DFT results

crystal	symmetry	system	experiment	theory	remark	result
tetragonal aluminum phosphide (AlP)	#119	Pb replacing Al (Pb_Al), -2% biaxial strain in the (001) plane, 1/16 doping	-	DFT-r2SCAN	-	largest spin moment on one atom 0.073 μB
(10-10) L11 NiCu surface	-	d_slab = 5.7 Å	-	DFT-PBEsol	-	surface energy 2.38 J/m²
ZnSiO3	P-1	neutral Zn vacancy, 30-atom cell	-	PBEsol+D3(BJ)	doubtful: the moment doesn't fit the electron count, so bands are partly filled on this k-mesh	net spin moment of the cell 1.239 μB; largest spin moment on one atom 0.116 μB
orthorhombic WTaGe2Si2	#22	-	-	r2SCAN+rVV10	-	density of states within about 0.4 eV of the Fermi level 0.341 states/eV per atom
CaAg	P4/mmm	-	CaAg (Cmcm): volume 27.05 Å³/atom (diffraction)	DFT-PBE	-	volume 25.8 Å³ per atom
4H-tin disulfide	-	2D sheet, 1L	-	PET-OMAD-S+D3(BJ) (machine-learned potential)	-	formation energy -0.48 eV per atom
Cr3Si-type Nb3Rh	-	neutral vacancy on the Rh sublattice (V_Rh), 32-site supercell	-	DFT-PBE	-	mean outward shift of the defect site's first shell of neighbours -0.005 Å; largest shift of a host atom 0.016 Å
C49 TiSi2	Cmcm	(001) surface, 8.8 Å film	TiSi2 (Fddd): work function 3.95 eV	PW91	-	work function 4.55 eV
(10-10) hcp nickel surface	-	d_slab = 4.2 Å	Ni (Fm-3m): mean surface energy 2.28 J/m² (solid-vapor surface)	PET-OMat-S (machine-learned potential)	-	surface energy 2.05 J/m²
Ag2NiSn	-	(100) slab, thickness ≈ 9 Å, indices referred to the ordered cell, Co substituted for the outermost Ni	-	DFT-PBE	-	work function 4.49 eV
tetragonal Pd6InPb	#123	-	-	DFT-PBE	-	volume 17.1 Å³ per atom
tetragonal LiCu3	#139	-	-	DFT-PBE	-	lattice constant a 3.638 Å; lattice constant c 7.323 Å; density 6.771 g/cm³; mean distance to the nearest neighbour 2.572 Å; shortest distance between two atoms 2.572 Å
CdI2-type platinum dioxide	-	2D sheet, thickness of 4 layers	-	r2SCAN+D3(BJ)	-	mean distance to the nearest neighbour 2.034 Å; height between the outermost atoms 14.21 Å; mean spacing of the layers 4.109 Å
gray tin (tin)	-	-	-	PBE+D3(BJ)	doubtful	density of states within about 0.2 eV of the Fermi level 0.053 states/eV per atom
tetragonal MgB2H8	#102	-	-	DFT-PBEsol	-	volume 8.3 Å³ per atom
(001) orthorhombic nickel germanide surface	#62	d_slab = 5.8 Å	-	DFT (LDA)	-	density of states within about 0.2 eV of the Fermi level 0.570 states/eV per atom
(110) tetragonal YScN2 surface	#123	d_slab = 11.7 Å	-	DFT-PBE	doubtful: so small a gap may close between the k-points	calculated band gap 0.02 eV
(11-20) trigonal Ga2AlP3 surface	#156	d_slab = 7.7 Å	-	WC	-	ionization energy 5.33 eV
rhombohedral Mg3ZnO4	#166	N replacing O (N_O) (next to 6 Mg), 1-in-36 replacement	-	DFT-PBE	-	lattice constant a 3.033 Å; lattice constant c 29.50 Å; mean distance from the doped site to its 6 nearest neighbours 2.155 Å; change in volume per atom 0.388 %
orthorhombic W2MoSi6	#69	neutral vacancy on the Si sublattice (V_Si) (next to 1 Mo, 5 Si and 4 W), 27-site supercell	-	DFT-r2SCAN	-	density of states within about 0.4 eV of the Fermi level 0.345 states/eV per atom
L12 PtAu3	-	-	-	PET-MAD-S 1.6 (machine-learned potential)	-	formation energy 0.02 eV per atom
delta-TiH2	Fm-3m	(110) surface, 7.7 Å film	-	DFT-r2SCAN	-	surface energy 1.70 J/m²
monoclinic Cu2CdGeTe4	#5	neutral antisite Ge on the Te sublattice (Ge_Te) (site 2 of 2), biaxial ε∥ = +0.75% on (110), 32 atoms/cell	-	DFT-PBE	doubtful	net spin moment of the cell 0.141 μB; largest spin moment on one atom 0.018 μB
monoclinic TiMoN	#15	O replacing N (O_N), 1-in-10 replacement	-	DFT-PBEsol	-	lattice constant a 5.950 Å; lattice constant b 7.952 Å; lattice constant c 4.153 Å; mean distance from the doped site to its 6 nearest neighbours 2.127 Å; change in volume per atom -0.502 %
rhombohedral ScAlIn2O6	#146	-	-	MACE-MPA-0+D3(BJ) (machine-learned potential)	-	bulk modulus 178 GPa
rhombohedral TlGaSeTe	#160	2D sheet, thickness of 2 layers	-	r2SCAN+D3(BJ)	-	cleavage energy 0.36 J/m²
Sb4SeTe5	-	neutral Te vacancy (site 1 of 3) in a sheet, 20-atom cell	-	r2SCAN+D4	doubtful	ionization energy 4.66 eV
Ba2ZrTiO6	Pmm2	neutral Zr-on-Ti antisite, 40-atom cell	-	DFT-PBEsol	-	mean outward shift of the defect site's first shell of neighbours 0.097 Å; largest shift of a host atom 0.140 Å
LaAgF4	R-3m	-	-	PBEsol+D3(BJ)	-	bulk modulus 71 GPa
(100) orthorhombic Si5CGe4 surface	#44	d_slab = 7.5 Å	-	DFT-PBEsol	-	surface energy 1.12 J/m²
tetragonal LaPdGa3	#119	neutral vacancy on the Ga sublattice (V_Ga) (5-fold site), 25-site supercell	-	DFT-PBE	-	density of states within about 0.4 eV of the Fermi level 0.528 states/eV per atom
(001) rock-salt niobium carbide surface	#225	d_slab = 11.2 Å	NbC (Fm-3m): mean surface energy 2.35 J/m²	DFT-PBE	-	surface energy 1.42 J/m²